Computed values

Te (P3121) / DFT-PBEsol (remark: doubtful) / stiffness matrix element C44: 49.81 GPa / νH: 0.232 / polycrystalline P-wave velocity: 3.302 km s⁻¹ / vt (polycrystal): 1.950 km s⁻¹ / Debye temperature from elastic constants: 203.2 K; vs measured: C44 32.7 GPa (single crystal), Poisson's ratio 0.33 (hexagonal), longitudinal speed of sound 2610 m/s (hexagonal, 293 K), transverse speed of sound 1.41 km/s (polycrystal, 98% dense, ultrasonic pulse-echo), Debye temperature 153 K (low temperature limit)
Cd3HgZn2Te6 (P3m1) / PET-MAD-S 1.6 (machine-learned potential) / stiffness matrix element C44: 10.30 GPa / νH: 0.350 / polycrystalline P-wave velocity: 3.115 km s⁻¹ / vt (polycrystal): 1.497 km s⁻¹ / Debye temperature from elastic constants: 156.2 K
tetragonal Fe4Co3Ni intermetallic (No. 123) / MEAM (force field) / stiffness matrix element C44: 144.9 GPa
rhombohedral YAl3O6 (yttrium aluminum oxide) (No. 146) / MACE-MPA-0 (machine-learned potential) / stiffness matrix element C44: 88.62 GPa / νH: 0.276 / polycrystalline P-wave velocity: 8.384 km s⁻¹ / vt (polycrystal): 4.663 km s⁻¹ / Debye temperature from elastic constants: 720.2 K
hexagonal RbNi4In6 intermetallic (No. 187) / SevenNet-l3i5 (machine-learned potential) / stiffness matrix element C44: 20.75 GPa / νH: 0.371 / polycrystalline P-wave velocity: 3.327 km s⁻¹ / vt (polycrystal): 1.507 km s⁻¹ / Debye temperature from elastic constants: 185.8 K
rhombohedral CdFeSeTe (No. 160) / PET-OMat-S (machine-learned potential) (remark: not the ground state) / stiffness matrix element C44: 12.78 GPa / νH: 0.354 / polycrystalline P-wave velocity: 3.321 km s⁻¹ / vt (polycrystal): 1.580 km s⁻¹ / Debye temperature from elastic constants: 172.3 K
hexagonal-diamond Ge (No. 194), starting from the lonsdaleite prototype / RPBE (remark: doubtful) / stiffness matrix element C44: 34.64 GPa / νH: 0.188 / HV (empirical estimate): 6.540 GPa / polycrystalline P-wave velocity: 4.784 km s⁻¹ / vt (polycrystal): 2.967 km s⁻¹ / Debye temperature from elastic constants: 335.2 K; vs measured: Ge (Fd-3m): Poisson's ratio 0.28, longitudinal speed of sound 5400 m/s, or 5.4 km/s; Ge (cubic, Fd-3m): transverse speed of sound 3.2 km/s; Ge (diamond, Fd-3m): Knoop hardness 800 kgf/mm² (298 K), Debye temperature 360 K (mean value)
hexagonal ordered Pd2In0.5Ga0.5 (No. 187) / MACE-MPA-0 (machine-learned potential) / stiffness matrix element C44: 17.12 GPa
trigonal TaW3CN3 (No. 156) / PET-MAD-S 1.6 (machine-learned potential) / stiffness matrix element C44: 111.2 GPa
HfZrNbN3 (I4mm) / PET-MAD-S 1.6 (machine-learned potential) / stiffness matrix element C44: 69.28 GPa / νH: 0.281 / polycrystalline P-wave velocity: 6.260 km s⁻¹ / vt (polycrystal): 3.454 km s⁻¹ / Debye temperature from elastic constants: 506.4 K
tetragonal ordered MgS0.8Te0.2 (No. 119) / PET-MAD-S 1.6 (machine-learned potential) / stiffness matrix element C44: 29.69 GPa / νH: 0.330 / polycrystalline P-wave velocity: 5.601 km s⁻¹ / vt (polycrystal): 2.822 km s⁻¹ / Debye temperature from elastic constants: 323.9 K
KNbS3 (R3m) / DFT-PBE / stiffness matrix element C44: 0.92 GPa
trigonal ordered ZnS0.75Se0.25 (No. 156) / SevenNet-l3i5 (machine-learned potential) / stiffness matrix element C44: 22.96 GPa / νH: 0.319 / polycrystalline P-wave velocity: 4.848 km s⁻¹ / vt (polycrystal): 2.501 km s⁻¹ / Debye temperature from elastic constants: 301.6 K
tetragonal Ba2SnRuO6 (barium tin ruthenium oxide) (No. 123) / SevenNet-l3i5 (machine-learned potential) / stiffness matrix element C44: 72.06 GPa
rhombohedral Y3In2N5 (yttrium indium nitride) (No. 166) / MACE-MPA-0 (machine-learned potential) / stiffness matrix element C44: 69.11 GPa / νH: 0.269 / polycrystalline P-wave velocity: 6.144 km s⁻¹ / vt (polycrystal): 3.456 km s⁻¹ / Debye temperature from elastic constants: 474.2 K
fcc Ir (Fm-3m) / DFT-PBE / stiffness matrix element C44: 270.3 GPa / νH: 0.235 / polycrystalline P-wave velocity: 5.497 km s⁻¹ / vt (polycrystal): 3.233 km s⁻¹ / Debye temperature from elastic constants: 438.7 K; vs measured: C44 256 GPa (single crystal, 300 K), Poisson's ratio 0.26 (fcc, 298 K, annealed), longitudinal speed of sound 5380 m/s, or 5.38 km/s (fcc, 293 K), transverse speed of sound 3.29 km/s (polycrystal), Debye temperature 420 K (cubic)
rhombohedral InGaS3 (indium gallium sulfide) (No. 148) / MACE-MPA-0 (machine-learned potential) / stiffness matrix element C44: 15.70 GPa / νH: 0.376 / polycrystalline P-wave velocity: 4.885 km s⁻¹ / vt (polycrystal): 2.180 km s⁻¹ / Debye temperature from elastic constants: 266.9 K
trigonal ordered InSe0.75S0.25 (No. 156) / PET-OMat-S+D3(BJ) (machine-learned potential) / stiffness matrix element C44: 8.21 GPa / νH: 0.284
trigonal CuCdZnO3 (copper cadmium zinc oxide) (No. 156) / SevenNet-l3i5 (machine-learned potential) / stiffness matrix element C44: 12.19 GPa
NiAgAl2 (R-3m) / EAM (force field) (remark: doubtful: it relaxed to a cell whose proportions differ from the given one's by over 8%) / stiffness matrix element C44: 27.50 GPa / νH: 0.352 / polycrystalline P-wave velocity: 5.032 km s⁻¹ / vt (polycrystal): 2.404 km s⁻¹ / Debye temperature from elastic constants: 322.9 K
hexagonal Lu2ScAlO6 (lutetium scandium aluminum oxide) (No. 187) / MACE-MPA-0 (machine-learned potential) / stiffness matrix element C44: 104.5 GPa / νH: 0.298 / polycrystalline P-wave velocity: 6.129 km s⁻¹ / vt (polycrystal): 3.286 km s⁻¹ / Debye temperature from elastic constants: 473.1 K
rhombohedral Zn2SnGeO6 (No. 146) / SevenNet-0 (machine-learned potential) / stiffness matrix element C44: 68.64 GPa / νH: 0.320 / polycrystalline P-wave velocity: 6.644 km s⁻¹ / vt (polycrystal): 3.417 km s⁻¹ / Debye temperature from elastic constants: 515.0 K
hexagonal NaMgPt4 intermetallic (No. 174) / SevenNet-0 (machine-learned potential) / stiffness matrix element C44: 20.86 GPa / νH: 0.396 / polycrystalline P-wave velocity: 3.538 km s⁻¹ / vt (polycrystal): 1.467 km s⁻¹ / Debye temperature from elastic constants: 195.6 K
tetragonal PbAl7 intermetallic (No. 123) / PET-OMat-S (machine-learned potential) / stiffness matrix element C44: 21.21 GPa
Cd6S3Se2Te (P4/mmm) / PET-MAD-S 1.6 (machine-learned potential) / stiffness matrix element C44: 28.50 GPa
tetragonal BaSrRuO4 (barium strontium ruthenium oxide) (No. 107) / SevenNet-0 (machine-learned potential) / stiffness matrix element C44: 37.37 GPa
tetragonal GeSi5 (No. 119) / GFN1-xTB (tight binding) / stiffness matrix element C44: 54.00 GPa
tetragonal NbAs (niobium arsenide) (No. 109) / DFT-PBE / stiffness matrix element C44: 72.71 GPa / νH: 0.283 / polycrystalline P-wave velocity: 5.879 km s⁻¹ / vt (polycrystal): 3.235 km s⁻¹ / Debye temperature from elastic constants: 411.8 K; vs measured: Debye temperature 450 K (Weyl semimetal phase, single crystal, calorimetric, thermal relaxation calorimetry)
ZrTiS2Se2 (P3m1) / MACE-MPA-0+D3(BJ) (machine-learned potential) / stiffness matrix element C44: 5.62 GPa / νH: 0.301
hexagonal Pd2Ga intermetallic (No. 189) / PET-OMat-S (machine-learned potential) / stiffness matrix element C44: 59.24 GPa
tetragonal ordered Al0.5Ga0.5P (No. 123) / SevenNet-l3i5 (machine-learned potential) / stiffness matrix element C44: 31.91 GPa / νH: 0.297 / polycrystalline P-wave velocity: 6.143 km s⁻¹ / vt (polycrystal): 3.302 km s⁻¹ / Debye temperature from elastic constants: 432.5 K
rhombohedral CsNaClI (No. 160) / PET-OMAD-S (machine-learned potential) / stiffness matrix element C44: 8.96 GPa / νH: 0.350 / polycrystalline P-wave velocity: 2.370 km s⁻¹ / vt (polycrystal): 1.139 km s⁻¹ / Debye temperature from elastic constants: 115.1 K